Calculated properties

compound; space group; system; functional; remark; mean atomic volume [Å³/atom]; experimental value
CuMoO4; Cmcm; +0.8% uniaxial strain along [100]; r2SCAN meta-GGA; -; 13; unstrained CuMoO4 (P-1): volume = 12.68 Å³/atom (diffraction)
Hf3Pb; Cmcm; -; GGA-PBEsol; -; 21; -
B19 TiPt; -; -; DFT-LDA; -; 15; TiPt (Pm-3m): volume = 16.26 Å³/atom (diffraction)
HfNb3N4; C2/m; -; PET-MAD-S 1.6 (machine-learned potential); -; 11; -
SnGeSeTe; R3m; -; MACE-MPA-0 (machine-learned potential); -; 29; -
V3Ru2Fe2; C2/m; spins parallel; rVV10; doubtful; 13; -
Cu2HgSnS3Se; Cm; -; PET-OMAD-S (machine-learned potential); -; 22; -
Ga6AsSb5; Pmm2; -; PET-OMat-S (machine-learned potential); -; 29; -
C4H7BrClNS2; Cc; -; HSE06+D3; -; 13; -
FeSi-type CrGe; -; -2% biaxial strain in the (001) plane; MACE-MPA-0 (machine-learned potential); -; 13; -
Ca6SO2Cl6; P-31m; -; rVV10; -; 23; -
Mg6MnAs2; P-62m; P-62m order with 50% unlike pairs; r2SCAN meta-GGA; -; 20; -
MnAuSe4; P2/m; spins parallel; r2SCAN meta-GGA; doubtful; 23; -
C14H24Si2; C2/m; at 1 GPa; r2SCAN+rVV10; -; 9; C14H24Si2 (C2/m) at ambient pressure: volume = 10.27 Å³/atom (173 K, diffraction)
VRuNiSi3; Pmm2; -; r2SCAN meta-GGA; -; 14; -
V2Al; I4/mcm; -; HSEsol; doubtful; 14; -